Simulation summary

When V2AlC MAX phase in P63/mmc (-2% biaxial strain in the (0001) plane) is calculated with SCAN, the density of states within about 0.2 eV of the Fermi energy is 0.498 states/eV per atom.
We ran PET-OMAD-S (machine-learned potential) on AlGa3O6 in R3 (+0.8% biaxial strain in the (10-10) plane) and found that its elastic strain energy is 1.443 meV per atom and its direction-averaged in-plane stress σip (positive for tension) is 3.017 GPa.
When MoMn2Si in Fm-3m is calculated with r²SCAN, the density of states within about 0.2 eV of the Fermi energy is 0.366 states/eV per atom and the mean Fermi velocity ⟨vF⟩ is 2.368 10⁵ m/s.
When Ta3VO10 in Pm (+3.6% biaxial strain in the (001) plane, other dimensions held) is calculated with HSE03, the calculated lowest direct band-gap energy E_dir is 2.739 eV.
We ran LDA on SrAl2HfO6 in R32 (at 12 GPa) and found that its calculated lowest direct band-gap energy E_dir is 3.851 eV.
We ran rev-vdW-DF2 on Zn2Cd2SeTe3 in R3m and found that its formation energy from the elements is -0.45 eV atom⁻¹.
We ran GGA-PBEsol on A15 Ta3Sn (+1.2% biaxial strain in the (001) plane) and found that its cell volume per atom is 18.5 Å³ per atom. As measured, unstrained Ta3Sn (Pm-3n) has a volume of 18.36 Å³/atom (diffraction).
When K3Li3PAs in R3m (-0.8% biaxial strain in the (0001) plane) is calculated with GGA-PBE, the calculated lowest direct band-gap energy E_dir is 1.289 eV.
We ran LDA on MnSe in R-3m and found that its maximum spin magnetic moment on a single atom is 3.902 μ_B and its directionally averaged hole effective mass (harmonic mean) is 0.182 m₀.
When CsCl-type rubidium chloride (+3.6% uniaxial strain along [110]) is calculated with GGA-PBEsol, the low-frequency dielectric constant is 8.6. When unstrained RbCl (NaCl structure, Fm-3m) is measured, the static permittivity is 4.9 (300 K, 500 Hz to 20 MHz).
We ran RPBE on thallium chloride in Cmcm (remark: doubtful: it includes the strain energy of another functional's geometry) and found that its total energy with respect to the CsCl structure type is -35.66 meV per atom.
We ran GFN1-xTB (tight binding) on In4AlGa3P6As2 in Pm (-0.8% biaxial strain in the (001) plane) and found that its elastic strain energy is 1.177 meV per atom and its direction-averaged in-plane stress σip (positive for tension) is -0.985 GPa.
We ran SevenNet-0+D3(BJ) (machine-learned potential) on LiBiHf2O6 in P4/mmm and found that its formation energy from the elements is -2.64 eV atom⁻¹.
We ran GW (G0W0@PBE) on ordered Hf0.5Zr0.5O2 in P-4m2 and found that its calculated band-gap energy is 5.83 eV.
When InSb in R-3m (at 2 GPa) is calculated with PET-OMAD-S (machine-learned potential), the cell volume per atom is 25.2 Å³ per atom. In experiments on InSb (F-43m) at ambient pressure, the volume is 33.85 Å³/atom (diffraction).
When ordered RuGe0.25Si0.75 in R3 is calculated with GW (G0W0@PBEsol) (remark: doubtful: the step to a band edge, which was taken from another method's bands, may not hold here), the calculated band-gap energy is 0.28 eV.